DFT-r2SCAN gives Sr<sub>4</sub>MgZnSb<sub>2</sub>As<sub>2</sub> (space group Cm) a computed energy band gap of 0.8 eV.
DFT-PBEsol gives a Ru<sub>5</sub>Ni<sub>3</sub>(11-20) slab (space group P3m1) (film thickness 5.3 Å) a D(E) averaged from about 0.2 eV below to about 0.2 eV above E<sub>F</sub> of 1.616 states/eV per atom, a spin polarisation near the Fermi level of -13.69 % and a largest single-site spin moment (m<sub>max</sub>) of 0.489 Bohr magnetons.
DFT-HSE06 gives an YMnFeGe<sub>2</sub>(100) slab (space group I-4m2) (film thickness 7.8 Å) a D(E) averaged from about 0.2 eV below to about 0.2 eV above E<sub>F</sub> of 0.326 states/eV per atom, a spin polarisation near the Fermi level of -26.55 % and a largest single-site spin moment (m<sub>max</sub>) of 4.075 Bohr magnetons.
DFT-PBEsol predicts that the point defect Fe<sub>Tc</sub> in LiCa<sub>2</sub>TcH<sub>6</sub> (space group Fm-3m) (1 in every 4 substituted) has a net spin magnetization integrated over the cell of 1 Bohr magnetons and a largest single-site spin moment (m<sub>max</sub>) of 0.640 Bohr magnetons.
DFT-r2SCAN predicts that the point defect V<sub>P</sub><sup>×</sup> (8-fold site) in Zr<sub>3</sub>Pd<sub>4</sub>P<sub>4</sub> (space group Immm) (33 atoms per supercell) has a D(E) averaged from about 0.4 eV below to about 0.4 eV above E<sub>F</sub> of 0.391 states/eV per atom.
BEEF-vdW predicts that a PbTe<sub>2</sub>(100) slab (space group Pnnm) (film thickness 9.2 Å) (remark: doubtful: it includes the strain energy of another functional's geometry) has a surface energy of 0.3 J/m².
Experimentally, Cs6AlSb3 (P21/m) has a = 10.845, b = 6.507, c = 12.707 Å (diffraction structure determination, on the paper's own axes). DFT-r2SCAN predicts that Cs6AlSb3 (space group P21/m) has a unit cell dimension a of 10.99 Å, a lattice constant b of 6.559 Å, a cell length c of 12.83 Å, a density ρ of 4.354 g/cc, an average nearest-neighbor distance of 3.371 Å and a lattice parameter β (conventional cell) of 101.1 deg.
MACE-MPA-0 (machine-learned potential) gives HfTiRu<sub>6</sub>C (space group F-43m) a formation energy per atom of -0.4 eV/atom.
DFT-PBEsol predicts that a NiAg<sub>2</sub>Al<sub>5</sub>(11-20) slab (space group R3m) (film thickness 5.7 Å) has a separation of the film's two opposite outermost atomic planes of 4.251 Å and a shortest nearest-neighbor distance of 2.318 Å.
DFT-r2SCAN gives Hf<sub>6</sub>Ta<sub>4</sub>Ga<sub>5</sub>Ge (space group Amm2) (pair in the far arrangement) a unit cell dimension a of 10.85 Å, a lattice constant b of 13.63 Å, a cell length c of 7.881 Å and a minimum distance between the two germanium atoms of 5.424 Å.
GAM predicts that Sr<sub>2</sub>NiPt<sub>5</sub>Ga<sub>8</sub> (space group Cm) (intermediate defect pair) has a D(E) averaged from about 0.4 eV below to about 0.4 eV above E<sub>F</sub> of 0.422 states/eV per atom.
DFT-r2SCAN predicts that the (001) surface of SnGe2 (space group Cmcm) (3.4 Å film, hydrogen-capped) has a computed energy band gap of 0.3 eV.